r²SCAN predicts that GaAlBiSb (Cc) has a calculated band gap of 0.2 eV.

HSE06 gives trigonal Au2KNaTe2 (P-3m1, No. 164) (constrained to the KNaAg2Te2 lattice) a calculated band gap of 0.0 eV.

vdW-DF-cx predicts that orthorhombic CoMo2P (Amm2, No. 38) (constrained to the Ta2CoP lattice) has a calculated band gap of 0.0 eV.

HSE06+D3(BJ) predicts that trigonal ordered TaSe0.75S1.25 (P3m1, No. 156) (constrained to the Pd4Se3S5 lattice) has a calculated band gap of 0.0 eV.

TASK gives monoclinic tetraarsenic pentasulfide (P21/m, No. 11) a calculated band gap of 2.6 eV.

r2SCAN+SOC predicts that orthorhombic C3Nb2Zr (Immm, No. 71) has a calculated band gap of 0.0 eV.

evGW@r2SCAN predicts that hexagonal AlAsHNa (P63mc, No. 186) (-1% [11-20] uniaxial strain) has a calculated band gap of 3.4 eV.

sX-LDA gives tetragonal zirconium oxide (P42/nmc, No. 137) a calculated band gap of 5.6 eV. As measured, it has a band gap of 5.8 eV (tetragonal).

PBEsol0 gives trigonal tin monocarbide (P3m1, No. 156) (+2.4% isotropic strain within the (0001) plane) a calculated band gap of 1.9 eV.

rev-vdW-DF2 gives trigonal Br6IrLiRb2 (P-3m1, No. 164) a calculated band gap of 1.4 eV.

MN15 predicts that triclinic C2MnN2S2 (P-1, No. 2) has a calculated band gap of 5.4 eV. Experimentally, C2MnN2S2 (C2/m) has a band gap of 4.2 eV (powder, diffuse reflectance).

r²SCAN predicts that tetragonal Cu4La (I4/mmm, No. 139) has a calculated band gap of 0.0 eV.